First-principles data

1. ordered Sn$_{0.5}$Ge$_{0.25}$Si$_{0.25}$ [P$\bar{4}$m2, no. 115], under 1.5 GPa pressure: PET-MAD-S 1.6 (machine-learned potential) (remark: without LO-TO splitting) highest phonon wavenumber at q = 0 (without LO–TO splitting) 336 cm^-1
2. β-CuCl: PET-OMAD-S+D3(BJ) (machine-learned potential) (remark: without LO-TO splitting) highest phonon wavenumber at q = 0 (without LO–TO splitting) 294 cm^-1 [measured: CuCl (F-43m): highest zone-centre phonon 173 cm⁻¹ (single crystal, 80 K, Raman)]
3. antifluorite Rb$_2$Se [Fm$\bar{3}$m, no. 225], +0.8% (110) biaxial strain: DFT-PBE (remark: without LO-TO splitting) highest phonon wavenumber at q = 0 (without LO–TO splitting) 93 cm^-1
4. MoCrO$_6$ [P4mm, no. 99]: MACE-MPA-0 (machine-learned potential) (remark: without LO-TO splitting) highest phonon wavenumber at q = 0 (without LO–TO splitting) 1012 cm^-1
5. MgZn2PAs [P3m1]: PET-MAD-S 1.6 (machine-learned potential) (remark: without LO-TO splitting) highest phonon wavenumber at q = 0 (without LO–TO splitting) 263 cm^-1
6. Al3GaP2As2 [Fmm2]: PET-OMAD-S (machine-learned potential) (remark: without LO-TO splitting) highest phonon wavenumber at q = 0 (without LO–TO splitting) 412 cm^-1
7. tetragonal perovskite TiBaO$_3$, (001) biaxial strain, ε$_∥$ = +1.5%, ε$_⊥$ = 0: DFT-PBE (remark: without LO-TO splitting) highest phonon wavenumber at q = 0 (without LO–TO splitting) 577 cm^-1 [measured: unstrained TiBaO3 (P4mm): highest zone-centre phonon 515 cm⁻¹ (single crystal, Raman)]
8. Pb3ZrF10 [Pmmm]: PET-MAD-S 1.6 (machine-learned potential) (remark: without LO-TO splitting) highest phonon wavenumber at q = 0 (without LO–TO splitting) 512 cm^-1
9. AlScYN$_3$ [Imm2, no. 44]: PET-OMat-S (machine-learned potential) (remark: without LO-TO splitting) highest phonon wavenumber at q = 0 (without LO–TO splitting) 595 cm^-1
10. Ru$_5$NbTa$_2$Ti$_2$ [P4/mmm, no. 123]: SevenNet-0 (machine-learned potential) (remark: without LO-TO splitting) highest phonon wavenumber at q = 0 (without LO–TO splitting) 234 cm^-1
11. ordered Mg$_{0.5}$Cd$_{0.5}$SnO$_3$ [R3, no. 146], under 8 GPa pressure: DFT-PBE (remark: without LO-TO splitting) highest phonon wavenumber at q = 0 (without LO–TO splitting) 635 cm^-1
12. AlInGe [P6$_3$/mmc, no. 194]: PET-OMat-S (machine-learned potential) (remark: doubtful: it relaxed to a cell whose proportions differ from the given one's by over 8%; without LO-TO splitting) highest phonon wavenumber at q = 0 (without LO–TO splitting) 314 cm^-1
13. ordered Sc$_{0.5}$In$_{0.5}$N [R$\bar{3}$m, no. 166]: WC (remark: without LO-TO splitting) highest phonon wavenumber at q = 0 (without LO–TO splitting) 576 cm^-1
14. δ-YH$_2$: PET-MAD-S 1.6 (machine-learned potential) (remark: without LO-TO splitting) highest phonon wavenumber at q = 0 (without LO–TO splitting) 1036 cm^-1
15. AgAuO [P4/mmm], at 2.5 GPa: DFT-r2SCAN (remark: without LO-TO splitting) highest phonon wavenumber at q = 0 (without LO–TO splitting) 474 cm^-1
16. In5P2As3 [Imm2], +1% biaxial strain in the (010) plane: PET-MAD-S 1.6 (machine-learned potential) (remark: without LO-TO splitting) highest phonon wavenumber at q = 0 (without LO–TO splitting) 311 cm^-1
17. Re2AuGa [P4/mmm]: PET-OMat-S (machine-learned potential) (remark: without LO-TO splitting) highest phonon wavenumber at q = 0 (without LO–TO splitting) 232 cm^-1
18. GeSi3 [P-4m2], +1.5% biaxial strain in the (100) plane: Tersoff (force field) (remark: without LO-TO splitting) highest phonon wavenumber at q = 0 (without LO–TO splitting) 509 cm^-1 [measured: Si0.75Ge0.25 (diamond-type random alloy, Fd-3m): highest zone-centre phonon 502 cm⁻¹ (film, 300 K, Raman scattering)]
19. GaAl2B3N6 [Amm2]: PET-OMAD-S+D3(BJ) (machine-learned potential) (remark: without LO-TO splitting) highest phonon wavenumber at q = 0 (without LO–TO splitting) 1382 cm^-1
20. HfGe2Si3N8 [Pm]: MACE-MPA-0 (machine-learned potential) (remark: without LO-TO splitting) highest phonon wavenumber at q = 0 (without LO–TO splitting) 947 cm^-1
21. NaSrP [P-62m]: DFT-PBEsol (remark: without LO-TO splitting) highest phonon wavenumber at q = 0 (without LO–TO splitting) 254 cm^-1
22. BiAgO$_2$ [C2/c, no. 15]: MACE-MPA-0 (machine-learned potential) (remark: without LO-TO splitting) highest phonon wavenumber at q = 0 (without LO–TO splitting) 361 cm^-1
23. AlCNi3 [Pm-3m]: DFT (LDA) (remark: without LO-TO splitting) highest phonon wavenumber at q = 0 (without LO–TO splitting) 689 cm^-1
24. WMoS2Se2 [Pm]: GFN1-xTB (tight binding) (remark: without LO-TO splitting) highest phonon wavenumber at q = 0 (without LO–TO splitting) 397 cm^-1
25. HfS$_2$ [P$\bar{3}$m1, no. 164], same cell size and shape as HfSe$_2$: PBE+D3(BJ) (remark: without LO-TO splitting) highest phonon wavenumber at q = 0 (without LO–TO splitting) 309 cm^-1 [measured: unstrained HfS2 (P-3m1): highest zone-centre phonon 338 cm⁻¹ (Raman at room temperature)]
26. RbSnBr3 [Pm-3m], -0.5% biaxial strain in the (111) plane: PET-MAD-S 1.6+D3(BJ) (machine-learned potential) (remark: without LO-TO splitting) highest phonon wavenumber at q = 0 (without LO–TO splitting) 74 cm^-1
27. Zn2InSc3O8 [R-3m]: MACE-MPA-0 (machine-learned potential) (remark: without LO-TO splitting) highest phonon wavenumber at q = 0 (without LO–TO splitting) 592 cm^-1
28. Al$_2$Mg$_3$O$_6$ [R3m, no. 160]: DFT-PBEsol (remark: without LO-TO splitting) highest phonon wavenumber at q = 0 (without LO–TO splitting) 740 cm^-1
29. Sc$_2$BiLaO$_6$ [I$\bar{4}$2m, no. 121]: SevenNet-l3i5 (machine-learned potential) (remark: without LO-TO splitting) highest phonon wavenumber at q = 0 (without LO–TO splitting) 696 cm^-1
30. Sr2CP2Cl2 [C2/m]: PET-OMat-S+D3(BJ) (machine-learned potential) (remark: without LO-TO splitting) highest phonon wavenumber at q = 0 (without LO–TO splitting) 1309 cm^-1
31. ordered Ga$_{0.25}$Al$_{0.75}$N [Pm, no. 6]: DFT-PBEsol (remark: without LO-TO splitting) highest phonon wavenumber at q = 0 (without LO–TO splitting) 725 cm^-1
32. w-BAs, -1% (0001) biaxial strain: DFT-PBE (remark: without LO-TO splitting) highest phonon wavenumber at q = 0 (without LO–TO splitting) 695 cm^-1 [measured: unstrained BAs (zinc blende, F-43m): highest zone-centre phonon 697.7 cm⁻¹ (single crystal, Raman spectroscopy)]